1. Co3Ir3CrV (P-6m2, no. 187): GGA-PBEsol density of states within about 0.2 eV of the Fermi level 0.829 states/eV per atom, spin polarisation near the Fermi level 1.19 %, largest spin moment on one atom 0.433 μB
2. IrTa3 (Pm-3n, no. 223), lattice parameters set to Mo3Ir values: LDA density of states within about 0.2 eV of the Fermi level 0.532 states/eV per atom
3. InSn3O (Pm-3m, no. 221), (001) biaxial strain, ε = +1%: r²SCAN density of states within about 0.2 eV of the Fermi level 0.386 states/eV per atom, energy relative to the unstrained cell 1.451 meV/atom, mean in-plane stress, positive in tension 1.039 GPa
4. Ba2SrNa (P4mm): GGA-PBEsol density of states within about 0.2 eV of the Fermi level 1.380 states/eV per atom, mean Fermi velocity 2.139 10⁵ m/s, shear modulus (Hill average) 4.62 GPa, Young's modulus (Hill average) 11.91 GPa, Drude plasma energy (mean over directions) 2.132 eV, Drude plasma energy (in the basal plane) 2.333 eV
5. PbGe3 (R-3m, no. 166): r2SCAN+rVV10 density of states within about 0.2 eV of the Fermi level 0.106 states/eV per atom
6. TiSiP2 (Pm, no. 6): GGA-PBEsol density of states within about 0.2 eV of the Fermi level 0.066 states/eV per atom, shear modulus (Hill average) 88.50 GPa, Young's modulus (Hill average) 215.6 GPa, Poisson's ratio (Hill average) 0.218, longitudinal speed of sound in a polycrystal 7.906 km/s, transverse speed of sound in a polycrystal 4.747 km/s
7. rhombohedral lanthanum iron oxide, under an applied pressure of 2.5 GPa: r²SCAN density of states within about 0.2 eV of the Fermi level 0.226 states/eV per atom, spin polarisation near the Fermi level -17.48 %, largest spin moment on one atom 3.992 μB [observed: LaFeO3 (orthorhombic perovskite, Pnma) at ambient pressure: ordered moment 4.6 μB (for Fe)]
8. Sn2Al4Ca3 (P-62m, no. 189): WC (remark: doubtful) density of states within about 0.2 eV of the Fermi level 0.320 states/eV per atom
9. AlIr2Mo (P4/mmm, no. 123): GGA-PBEsol density of states within about 0.2 eV of the Fermi level 0.301 states/eV per atom, mean Fermi velocity 6.856 10⁵ m/s, shear modulus (Hill average) 172.8 GPa, Young's modulus (Hill average) 432.5 GPa, elastic constant C11 569.1 GPa, elastic constant C12 121.3 GPa
10. Cu2Ni (P-3m1, no. 164), +2.25% [11-20] uniaxial strain: HSE density of states within about 0.2 eV of the Fermi level 0.381 states/eV per atom, mean Fermi velocity 7.266 10⁵ m/s, energy relative to the unstrained cell 1.715 meV/atom, uniaxial stress, positive in tension 2.725 GPa
11. BaAuSi3 (I4mm): HISS+SOC density of states within about 0.2 eV of the Fermi level 0.172 states/eV per atom
12. In2HgSrGe (I4mm, no. 107), (110) plane strained biaxially by -2.4%, remaining dimensions unchanged: HSE density of states within about 0.2 eV of the Fermi level 0.228 states/eV per atom, energy relative to the unstrained cell 10.14 meV/atom, mean in-plane stress, positive in tension -2.599 GPa
13. ZnIrSr2 (R3m, no. 160): MS1 density of states within about 0.2 eV of the Fermi level 0.705 states/eV per atom
14. Y2ScInO (P4/mmm): LDA density of states within about 0.2 eV of the Fermi level 0.628 states/eV per atom
15. CuInSn (P63mc), on the lattice of AuInSn: LDA density of states within about 0.2 eV of the Fermi level 0.481 states/eV per atom
16. Al2Ta (P6/mmm, no. 191): LDA density of states within about 0.2 eV of the Fermi level 0.660 states/eV per atom, mean Fermi velocity 3.961 10⁵ m/s